First-principles data

We ran rSCAN on NbMo (Pm-3m) and found that its average volume per atom is 16.6 Å³/atom. We ran PBE+D3(BJ) on NbMo3S7Se (P3m1) (remark: doubtful) and found that its N(E) within ~0.4 eV of E<sub>F</sub> is 0.189 states/eV per atom. When FeNiP<sub>2</sub>Br<sub>2</sub> (Pm) (-3.6% biaxial strain in the (001) plane, other dimensions held) is calculated with DFT-LDA, the N(E) within ~0.2 eV of E<sub>F</sub> is 0.543 states/eV per atom. We ran GGA-PBEsol on ZrSi<sub>2</sub>O<sub>6</sub> (C222) (-1.2% biaxial strain in the (001) plane) and found that its calculated band gap E<sub>g</sub> is 5.05 eV. We ran PBEsol+SOC on Ag<sub>2</sub>V<sub>3</sub>S<sub>6</sub>Te (P-62m) and found that its N(E) within ~0.4 eV of E<sub>F</sub> is 0.461 states/eV per atom. We ran PET-MAD-S 1.6 (machine-learned potential) on Ti3PdSi4 (Pm) (+2% biaxial strain in the (001) plane, other dimensions held) and found that its strain-induced change in total energy is 11.48 meV/atom and its average in-plane stress (tensile positive) is 5.936 GPa. We ran r²SCAN on BaYNiO<sub>4</sub> (Pnma) and found that its largest single-site spin moment (m<sub>max</sub>) is 0.900 μB. We ran PBE+U on RbCrV<sub>2</sub>O<sub>7</sub> (P2/c) and found that its largest single-site spin moment (m<sub>max</sub>) is 2.920 μB. We ran GGA-PBE on K<sub>2</sub>InCoF<sub>6</sub> (Fm-3m) and found that its formation energy is -2.25 eV atom⁻¹. We ran revPBE on HfWTe<sub>8</sub> (P422) (remark: doubtful: it includes the strain energy of another functional's geometry) and found that its formation energy is -0.14 eV atom⁻¹. We ran RPBE on a nanosheet of phosphorus (+1.6% uniaxial strain along a shortest lattice vector) (remark: without LO-TO splitting) and found that its highest Γ-point phonon frequency is 446 cm^-1. When unstrained PbSe (Fm-3m) is measured, the volume is 28.45 Å³/atom (120 K, diffraction). We ran r²SCAN on rock-salt PbSe (Fm-3m) (-0.8% biaxial strain in the (001) plane) and found that its average volume per atom is 29.1 Å³/atom.